Calculated properties

At the r2SCAN meta-GGA level, Au1 Bi1 Ca2 [Fm$\bar{3}$m, no. 225] shows a volume of 27.2 Å3/atom.
According to PET-OMat-S (machine-learned potential), Mo1 O4 Zn1 [I4$_1$/a, no. 88] (at 4 GPa) has a volume of 11.3 Å3/atom. In experiments on Mo1 O4 Zn1 (P-1) at ambient pressure, the volume is 14.27 Å³/atom (diffraction).
According to PET-OMAD-S (machine-learned potential), Br6 Ga1 Rb2 Y1 [R$\bar{3}$, no. 148] has a volume of 35.6 Å3/atom.
According to N12, Bi1 O3 Sr1 [R3, no. 146] has a volume of 16.1 Å3/atom. When Bi1 O3 Sr1 (P21/c) is measured, the volume is 15.38 Å³/atom (diffraction).
At the DFT (PBEsol) level, Al1 Cu2 Ti1 [P4mm, no. 99] shows a volume of 13.4 Å3/atom. When Al1 Cu2 Ti1 (Fm-3m) is measured, the volume is 13.66 Å³/atom (diffraction).
At the DFT-LDA level, ordered Zr$_{0.5}$Hf$_{0.5}$O$_2$ [I4$_1$/a, no. 88] shows a volume of 10.6 Å3/atom.
At the r2SCAN meta-GGA level, CaMgPH [P4/nmm] shows a volume of 17.5 Å3/atom.
At the rMS-RPBEl level, Mo2 Pt1 Ti2 [I4/mmm, no. 139] shows a volume of 15.6 Å3/atom.
At the r2SCAN meta-GGA level, Cr3Si-type Nb$_3$Rh shows a volume of 17.0 Å3/atom. Experimentally, it has a volume of 16.73 Å³/atom (diffraction).
According to r²SCAN+D3(BJ), Be1 Se2 Zn1 [P$\bar{4}$m2, no. 115] has a volume of 19.5 Å3/atom.
According to r2SCAN meta-GGA, Rh1 Sn1 Ta1 [F$\bar{4}$3m, no. 216] (+1.5% equibiaxial strain in (001)) has a volume of 19.8 Å3/atom.
At the optB86b-vdW level, Cu1 Hf1 Zn2 [F$\bar{4}$3m, no. 216] shows a volume of 15.0 Å3/atom.
According to MACE-MPA-0 (machine-learned potential), Ba3LaO4 [C2/m] has a volume of 21.1 Å3/atom.
At the DFT (PBEsol) level, Gd2 O7 Si2 [C2/m, no. 12] (at 20 GPa) shows a volume of 11.3 Å3/atom. Measurements on Gd2 O7 Si2 (P-1) at ambient pressure find a volume of 12.29 Å³/atom (diffraction).
At the HISS level, Ni1 Rh1 Ta1 [P6$_3$/mmc, no. 194] shows a volume of 13.6 Å3/atom.
According to r²SCAN+D3(BJ)-ATM, C1 Ge2 Si1 Sn4 [Amm2, no. 38] (uniaxial strain ε = +0.8% along [100]) has a volume of 24.9 Å3/atom.